First-principles data

PBEsol run on T′-La2CuO4 [I4/mmm] finished: mass per unit volume = 6.865 g/cc, average nearest-neighbor distance = 2.194 Å, lattice parameter a = 3.962 Å, length of lattice vector c = 12.49 Å, mean bond length between the La site and its 8 nearest neighbours = 2.533 Å; vs expt.: a = 3.814, c = 13.15 Å (tetragonal, tetragonal approximation of orthorhombic structure); La2CuO4 (Cmce): density = 7.03 g/cm³ (single crystal, annealed in N2)
PBEsol run on O3Te3W2 [Cmmm, #65] finished: mass per unit volume = 7.168 g/cc, average nearest-neighbor distance = 2.190 Å, lattice parameter a = 9.262 Å, b lattice parameter = 10.60 Å, length of lattice vector c = 3.769 Å, mean bond length between the Te site and its 2 nearest neighbours = 2.709 Å
r²SCAN run on As2Zn3 [Pn-3m, #224] finished: mass per unit volume = 5.720 g/cc, average nearest-neighbor distance = 2.536 Å, lattice parameter a = 5.857 Å, mean bond length between the As site and its 6 nearest neighbours = 2.536 Å; vs expt.: a = 5.81 Å (diffraction); As2Zn3 (phase not stated): density = 5.578 g/cm³ (300 K, pycnometry)
r²SCAN run on As2SrV [P21/c, #14] finished: mass per unit volume = 4.355 g/cc, average nearest-neighbor distance = 2.557 Å, lattice parameter a = 6.821 Å, b lattice parameter = 8.843 Å, length of lattice vector c = 7.751 Å, lattice parameter β (conventional cell) = 109.8 °
PBE run on InB2AlN4 [P3m1] finished: mass per unit volume = 4.836 g/cc, average nearest-neighbor distance = 1.694 Å, lattice parameter a = 2.952 Å, length of lattice vector c = 9.984 Å, mean bond length between the B site and its 4 nearest neighbours = 1.720 Å
PBEsol run on AlIn3P4 [P-43m], +2% uniaxial strain along [110] finished: mass per unit volume = 4.245 g/cc, average nearest-neighbor distance = 2.449 Å, minimum first-shell distance around In = 2.539 Å, d_max from In to its first coordination shell = 2.552 Å, mean strain normal to the load axis = -0.568 %
PBEsol run on AgAlPtRu [P42/mmc, #131] finished: mass per unit volume = 12.23 g/cc, average nearest-neighbor distance = 2.684 Å
r²SCAN run on CSi [P-6m2, #187] finished: mass per unit volume = 3.043 g/cc, average nearest-neighbor distance = 1.768 Å, lattice parameter a = 3.070 Å, length of lattice vector c = 5.361 Å, mean bond length between the C site and its 4 nearest neighbours = 1.831 Å; vs expt.: CSi (phase not stated): density = 3.21 g/cm³ (platelets)
r²SCAN run on Sb2Zn3 [Pn-3m, #224] finished: mass per unit volume = 5.895 g/cc, average nearest-neighbor distance = 2.719 Å, lattice parameter a = 6.280 Å, mean bond length between the Zn site and its 4 nearest neighbours = 2.719 Å; vs expt.: Sb2Zn3 (phase not stated): density = 6.327 g/cm³
PBE run on AgNiRu [Fmm2, #42] finished: mass per unit volume = 10.21 g/cc, average nearest-neighbor distance = 2.538 Å, lattice parameter a = 2.775 Å, b lattice parameter = 4.558 Å, length of lattice vector c = 13.77 Å, mean bond length between the Ag site and its 14 nearest neighbours = 2.905 Å
PBEsol run on NiS2SbTe2 [P-6m2, #187] finished: mass per unit volume = 6.173 g/cc, average nearest-neighbor distance = 2.606 Å, lattice parameter a = 3.576 Å, length of lattice vector c = 12.14 Å, mean bond length between the Ni site and its 6 nearest neighbours = 2.325 Å
PBEsol run on CuIr [Pm-3m, #221] finished: mass per unit volume = 16.75 g/cc, average nearest-neighbor distance = 2.544 Å, lattice parameter a = 2.938 Å, smallest separation between any iridium atom and another atom = 2.544 Å
PBE run on Ga2S3 [R-3c] finished: mass per unit volume = 4.178 g/cc, average nearest-neighbor distance = 2.414 Å, lattice parameter a = 6.211 Å, length of lattice vector c = 16.82 Å, mean bond length between the Ga site and its 6 nearest neighbours = 2.491 Å; vs expt.: Ga2S3 (β): density = 3.63 g/cm³ (300 K)
PBE run on AlGaSb2 [R3m, #160] finished: mass per unit volume = 4.684 g/cc, average nearest-neighbor distance = 2.694 Å, lattice parameter a = 4.403 Å, length of lattice vector c = 21.55 Å, mean bond length between the Sb site and its 4 nearest neighbours = 2.696 Å
r²SCAN run on SbTeTh [P4/nmm, #129] finished: mass per unit volume = 8.802 g/cc, average nearest-neighbor distance = 3.241 Å, lattice parameter a = 4.449 Å, length of lattice vector c = 9.176 Å, mean bond length between the Te site and its 5 nearest neighbours = 3.311 Å
PBEsol run on Ba2O4Ti [I4/mmm, #139] finished: mass per unit volume = 6.047 g/cc, average nearest-neighbor distance = 2.203 Å, lattice parameter a = 3.996 Å, length of lattice vector c = 13.30 Å, mean bond length between the Ti site and its 6 nearest neighbours = 1.990 Å; vs expt.: Ba2O4Ti (P21/c): density = 5.3 g/cm³ (pycnometric)
PBEsol run on MgZnO2 [P4/mmm] finished: mass per unit volume = 5.283 g/cc, average nearest-neighbor distance = 2.119 Å
PBE run on CuTlO2 [R-3m] finished: mass per unit volume = 7.732 g/cc, average nearest-neighbor distance = 1.946 Å, lattice parameter a = 3.555 Å, length of lattice vector c = 17.66 Å, mean bond length between the Tl site and its 6 nearest neighbours = 2.342 Å
PBEsol run on Ge2Si2TiZr [F222, #22] finished: mass per unit volume = 5.943 g/cc, average nearest-neighbor distance = 2.633 Å, lattice parameter a = 5.012 Å, b lattice parameter = 8.573 Å, length of lattice vector c = 8.858 Å, mean bond length between the Zr site and its 10 nearest neighbours = 2.788 Å
PBEsol run on Ga5InN6 [P4/mmm, #123] finished: mass per unit volume = 7.545 g/cc, average nearest-neighbor distance = 2.074 Å, lattice parameter a = 3.061 Å, length of lattice vector c = 12.86 Å, mean bond length between the Ga site and its 6 nearest neighbours = 2.146 Å
PBEsol run on Hf3SnO8 [Fmm2] finished: mass per unit volume = 9.838 g/cc, average nearest-neighbor distance = 2.030 Å, lattice parameter a = 7.123 Å, b lattice parameter = 7.138 Å, length of lattice vector c = 10.39 Å, mean bond length between the Sn site and its 4 nearest neighbours = 1.986 Å
LDA run on GeMoO4 [I-4m2, #119] finished: mass per unit volume = 5.621 g/cc, average nearest-neighbor distance = 1.916 Å, lattice parameter a = 3.750 Å, length of lattice vector c = 9.771 Å, mean bond length between the Mo site and its 6 nearest neighbours = 1.973 Å
r²SCAN run on Ba3P4 [Fdd2] finished: mass per unit volume = 4.193 g/cc, average nearest-neighbor distance = 2.648 Å, lattice parameter a = 14.93 Å, b lattice parameter = 18.31 Å, length of lattice vector c = 6.212 Å, mean bond length between the Ba site and its 8 nearest neighbours = 3.326 Å; vs expt.: a = 14.851, b = 18.236, c = 6.15 Å (diffraction, on the paper's own axes)
PBE run on As3GaInSc [I4mm, #107] finished: mass per unit volume = 5.593 g/cc, average nearest-neighbor distance = 2.679 Å, lattice parameter a = 3.785 Å, length of lattice vector c = 18.83 Å, mean bond length between the As site and its 5 nearest neighbours = 2.736 Å